First-principles data

| crystal | space group | system | functional | result | measured |
|---|---|---|---|---|---|
| AgZnGaTe₃ | I4̄2d | - | hybrid DFT (HSE06) | volume per atom 30.2 A^3/atom | - |
| hcp Co | - | - | DFT (r2SCAN) | volume per atom 10.6 A^3/atom | volume = 11.08 Å³/atom (diffraction) |
| CuGa₂O₄ | I4₁/amd | - | r²SCAN+U | formation energy from the elements -1.74 eV/atom | CuGa2O4 (Fd-3m): formation enthalpy = -1228 kJ/mol (298 K) |
| Y3GaO6 | Cmc21 | (100) surface | the study of adsorption in HSE06 (starting from r²SCAN's structures) | ΔE_F* (HSE06) -0.10 eV | - |